Simulation summary

monoclinic Li2PbO3 [C2/c, no. 15]
functional: HSE06
calculated bandgap: 2.3 eV

trigonal Cs4Li3F7 [P321, no. 150]
functional: DD-r²SCANH with spin-orbit coupling
calculated bandgap: 10.1 eV

tetragonal ordered Mg0.75Zn0.25O [I4/mmm, no. 139]
functional: r²SCAN
calculated bandgap: 3.3 eV

tetragonal TlSbO2 [I-4, no. 82]
functional: r²SCAN+rVV10
calculated bandgap: 1.5 eV

Al2TeSe2 [Imm2]
functional: HSE06+D3
calculated bandgap: 1.0 eV

SrAlH4I [P4/n]
functional: r²SCAN+rVV10
calculated bandgap: 4.2 eV

rock-salt RbF [Fm-3m, no. 225]
functional: HSE06
calculated bandgap: 7.6 eV
experimental value: band gap = 10.3 eV

cubic CmS [Fm-3m, no. 225]
functional: r²SCAN
calculated bandgap: 0.0 eV

tetragonal Li2WO4 [I-42d, no. 122]
functional: DD-r²SCANH with spin-orbit coupling
calculated bandgap: 8.5 eV
experimental value: Li2WO4 (R-3): optical gap = 4.1 eV (direct-transition Tauc fit, Kubelka-Munk Tauc plot)

Li11Ta3O12F2 [C2/m]
functional: HSE06
calculated bandgap: 5.2 eV

tetragonal La2MoO6 [I-42m, no. 121]
functional: HSE06
calculated bandgap: 5.0 eV
experimental value: band gap = 3.65 eV (powder, absorption edge from reflection spectrum)

D023 ZrAl3 [I4/mmm]
functional: r²SCAN
calculated bandgap: 0.0 eV
experimental value: band gap = 0 eV (tetragonal, a metal, no gap)